Calculated properties

CaF2, (111) film, about 13 Å thick, with Cl for the outermost F | r2SCAN | ionization potential 9.0 eV
V3Nb2TaN6 (space group P-6m2), carbon-for-nitrogen substitution (C_{N}) (next to 3 Nb and 3 Ta), 16.7% C | PBE | lattice constant a 2.883 Å | lattice constant c 16.59 Å | mean distance from the doped site to its 6 nearest neighbours 2.204 Å | change in volume per atom 0.998 %
BaSeS3 (space group P21/m), (001) face, 20.4 Å film | PBE+D3(BJ) | ionization potential 4.6 eV
TaNbVN3 (space group Amm2) | r2SCAN | lattice constant a 2.814 Å | lattice constant b 2.897 Å | lattice constant c 14.92 Å
3R-CaSi2, (10-11) face, 12.9 Å film | PBEsol | density of states within about 0.2 eV of the Fermi level 0.414 states/eV per atom
NiPdIr2Si2Ge2 (space group Pm) | LDA | density of states within about 0.4 eV of the Fermi level 0.280 states/eV per atom | energy of mixing from Ir2PdNiSi4 and Ir2PdNiGe4 in the Pm structure 43.78 meV/atom
Sn3GeTe4 (space group R3m) | LDA | calculated gap between filled and empty levels 0.105 eV
BiSbTe3 (space group Cm), sheet, 2 layers | r2SCAN+D4 | calculated smallest direct gap 0.647 eV
HfNbSe2Te2 (space group P2/m), atomically thin sheet, 1 layer | LDA | work function 4.9 eV
MgLi5 (space group P-62m), (10-10) face, 9.1 Å film | SevenNet-0 (machine-learned potential) | surface energy 0.4 J/m²
SnGe15 (space group Cm), B substituting for Ge (site 9 of 15), 1 in 30 | PBE | lattice constant a 15.11 Å | lattice constant b 4.035 Å | lattice constant c 14.06 Å | mean distance from the doped site to its 4 nearest neighbours 2.168 Å | change in volume per atom -3.465 %
TiWGe2Si2 (space group F222), (110) surface, 4.1 Å film | r2SCAN (remark: doubtful: it includes the strain energy of another functional's geometry) | surface energy 1.2 J/m²
GaAl2Li3O6 (space group C2/m) | PBEsol | energy of formation -2.4 eV per atom
3R-MoS2, atomically thin sheet, 3 layers | optB88-vdW | cleavage energy 0.5 J/m²
SnPb2GeSe4 (space group P4/mmm) | MACE-MPA-0 (machine-learned potential) | energy of formation -0.4 eV per atom
Sn2GeSe6 (space group P-31m), atomically thin sheet, 1 layer | LDA | ionization potential 6.0 eV
GaIn2Sc3N6 (space group C2/m) | HSE06 | calculated smallest direct gap 3.446 eV
Mo3WSeTe7 (space group Pm), atomically thin sheet, 1 layer | PBE+D3(BJ) | mean distance to the nearest neighbour 2.704 Å | height between the outermost atoms 10.65 Å | lattice constant a 3.426 Å | lattice constant b 6.211 Å
Ga3PO7 (space group R3m), neutral missing oxygen atom (v_{O}) (1-fold site), 33-atom cell, from the pure elements | PBE (remark: doubtful: it includes the strain energy of another functional's geometry) | defect formation energy 4.3 eV
LiSn2As2 (space group C2/m) | r2SCAN | volume 24 Å³ per atom
CuNi3 (space group Pm-3m) | PBEsol | density 9.399 g/cm³ | mean distance to the nearest neighbour 2.464 Å | lattice constant a 3.485 Å | mean distance from Ni to its 12 nearest neighbours 2.464 Å | mean distance from Cu to its 12 nearest neighbours 2.464 Å
NiPdSi2 (space group Pmn21), (010) face, 10.7 Å film | PBEsol | surface energy 1.9 J/m²
L21 Co2MnGe | PBEsol | net moment 1.2 μB per atom [experimental value: saturation moment per atom 1.27 μB (magnetisation measurement)]
Cd3Hg3Se2STe3 (space group Cm) | PET-OMat-S (machine-learned potential) | shear modulus (Hill average) 12.70 GPa | Young's modulus (Hill average) 34.34 GPa | highest zone-centre vibration of the computed cell 238.2 cm⁻¹ | energy of mixing from CdHgSeTe and CdHgSTe in the R3m structure -0.662 meV/atom | Poisson's ratio (Hill average) 0.352 | longitudinal speed of sound in a polycrystal 2.958 km/s
SnGe (space group F-43m), (110) surface, 6.5 Å film, hydrogen-capped | PBE | electron affinity 3.8 eV
ordered Mg0.5Cd0.5S (space group P3m1), (11-20) face, 12.2 Å film | r2SCAN+rVV10 | ionization potential 6.5 eV
β-MoSi2 (space group P6222), Nb substituting for Mo, 1 in 9 | PBE | lattice constant a 4.645 Å | lattice constant c 6.585 Å | mean distance from the doped site to its 10 nearest neighbours 2.650 Å | change in volume per atom 0.905 %
Sr4HfZrO8 (space group P2/m) | PBE | density 5.824 g/cm³ | mean distance to the nearest neighbour 2.228 Å | lattice constant a 6.085 Å | lattice constant b 3.387 Å | lattice constant c 10.35 Å | β of the conventional cell 90.05 °
ordered Mg0.5Cd0.5O (space group P-4m2) | PBE0 (remark: doubtful: it includes the strain energy of another functional's geometry) | energy of mixing from CdO and MgO in the F-43m structure 6.706 meV/atom
bulk Janus 3R-MoSSe, atomically thin sheet, 1 layer | LDA (remark: doubtful) | electron affinity 4.4 eV
ZnTe (space group F-43m) | MACE-MPA-0 (machine-learned potential) | volume 30 Å³ per atom [experimental value: volume 28.22 Å³/atom (diffraction)]
PbSi5GeC5 (space group Cm) | rSCAN | density of states within about 0.4 eV of the Fermi level 0.087 states/eV per atom